DFT results

| Crystal | Symmetry | System | Method | Remark | Result | measured |
|---|---|---|---|---|---|---|
| V₆AlSn | P-3, #147 | - | PET-MAD-S 1.6 (machine-learned potential) | - | shear modulus (Hill average) 39.58 GPa; Young's modulus (Hill average) 109.4 GPa; highest zone-centre vibration of the computed cell 386.5 cm⁻¹; energy relative to the Pm-3 order -7.603 meV/atom; Poisson's ratio (Hill average) 0.382; longitudinal speed of sound in a polycrystal 5.661 km/s | - |
| In₃As₂Sb | P-3m1, #164 | +2.4% uniaxial deformation along [0001] | PET-OMat-S (machine-learned potential) | - | volume 26 Å³/atom | - |
| SiO2 | P21 | +1.5% shear strain between [100] and [010] | HSE06 | - | calculated band gap 7.4 eV | unstrained SiO2 (phase not stated): band gap = 8.95 eV |
| C₃H₉IPb | P2₁/m, #11 | - | rVV10 | - | mean distance from the Pb site to its 3 nearest neighbours 2.270 Å | - |
| MnFe | Cmme, #67 | - | LDA | - | net moment 1.4 μB/atom | - |
| V₄CdO₁₀ | Amm2, #38 | - | r2SCAN | - | density of states within about 0.4 eV of the Fermi level 0.207 states/eV per atom; spin polarisation near the Fermi level 88.00 %; largest spin moment on one atom 0.699 μB | - |
| YSiGe | P6/mmm, #191 | - | r2SCAN | - | density of states within about 0.4 eV of the Fermi level 0.503 states/eV per atom | - |
| NaLaZr2O6 | R3 | - | HSE06 | - | volume 14 Å³/atom | - |
| Au₂GaGe₂ | Cmc2₁, #36 | constrained to the Au₂GaSn₂ lattice | HSE06 | - | density of states within about 0.2 eV of the Fermi level 0.234 states/eV per atom | - |
| LiHfRhSn | F-43m, #216 | - | MGGAC | - | hole mass (harmonic mean over directions) 0.579 m_e | - |
| SrGeF | R-3m, #166 | - | TASK | - | hole mass (harmonic mean over directions) 1.385 m_e | - |
| PbZn₂O₃ | Immm, #71 | - | PBEsol | - | lowest optical phonon at the zone centre (negative if imaginary) -147.4 cm⁻¹; mean electronic relative permittivity 7.090; long-wavelength refractive index (mean over directions) 2.663 | - |
| FeCo₂NiPd | P1, #1 | - | r2SCAN | - | net moment 1.5 μB/atom | - |
| InAl₄P₄As | Imm2, #44 | - | SOGGA11 | - | energy of formation -0.6 eV/atom | - |
| FeNb2S6 | Cm | +1.6% uniaxial strain along [010], other dimensions held | vdW-DF-C09 | doubtful | hole mass (harmonic mean over directions) 1.849 m_e | - |
| Al₂InGaSe₂S₂ | Cm, #8 | Cm ordered phase, 0% dissimilar pairs | HSE06+D3 | - | lattice constant a 10.29 Å; lattice constant b 3.749 Å; lattice constant c 11.21 Å; density 3.694 g/cm³; mean distance to the nearest neighbour 2.362 Å | - |
| HfZrSnTe₆ | P3m1, #156 | biaxially strained by +1.6% in the (11-20) plane | r²SCAN+rVV10 | - | lattice constant a 4.070 Å; lattice constant c 20.67 Å; density 6.536 g/cm³; mean distance to the nearest neighbour 2.914 Å; shortest distance from Zr to its first shell of neighbours 2.916 Å; longest distance from Zr to its first shell of neighbours 2.934 Å | - |
| SrPtO₃ | P6₃22, #182 | - | r2SCAN | - | volume 15 Å³/atom | - |
| ZrWTi₂Si₄ | Pmmm, #47 | - | r2SCAN | - | energy of formation -0.3 eV/atom | - |
| Y₃CoZn₂ | P4/mmm, #123 | pressure: 2 GPa | PBEsol | - | change in volume -2.507 % | - |
| BeCd₂Se₂Te | P3m1, #156 | - | SCAN0 | - | calculated band gap 2.8 eV | - |
| BaCaMg₄As₄ | Cmmm, #65 | - | BEEF-vdW | - | volume 25 Å³/atom | - |
| ZrPo | P6₃/mmc, #194 | +1% uniaxial deformation along [1-100] | r²SCAN+SOC | doubtful | mean Fermi velocity 3.489 10⁵ m/s | - |
| C₂₀H₁₈ | C2, #5 | biaxially strained by +1.2% in the (001) plane | HLE16 | - | hole mass (harmonic mean over directions) 5.031 m_e | - |
| naphthalene (C₁₀H₈) | - | pressure: 1.5 GPa | r²SCAN+D3(BJ) | - | volume 8 Å³/atom | C10H8 (P21/c) at ambient pressure: volume = 9.51 Å³/atom (293 K, diffraction) |
| CeIrAl₄Sn₂ | P4/mmm, #123 | - | r2SCAN | - | spin polarisation near the Fermi level 48.21 %; largest spin moment on one atom 1.091 μB | - |
| Ti3SnO8 | P2 | +1.5% uniaxial strain along [100], other dimensions held | r2SCAN | - | calculated band gap 2.8 eV | - |
| MgAl₂Se₄ | R-3m, #166 | - | r²SCAN+rVV10 | - | hole mass (harmonic mean over directions) 0.781 m_e | - |
| Mg4Zn3Se5Te2 | R3m | - | r2SCAN | - | density 5.273 g/cm³; mean distance to the nearest neighbour 2.740 Å; lattice constant a 3.908 Å; lattice constant c 67.38 Å; mean distance from the Zn site to its 6 nearest neighbours 2.748 Å | - |
| A15 Cr₃Ge | - | - | MS-B86bl | - | density of states within about 0.2 eV of the Fermi level 0.726 states/eV per atom | - |
| Ti₂SiSbTe₂ | P-4m2, #115 | constrained to the Ti₂SiAsTe₂ lattice | rVV10 | - | elastic constant C33 59.63 GPa; elastic constant C44 19.14 GPa; Poisson's ratio (Hill average) 0.271 | - |
| La₃Zn₄Sn₂ | C2/m, #12 | - | PET-OMat-S (machine-learned potential) | without LO-TO splitting | top optical phonon 178 cm-1 | - |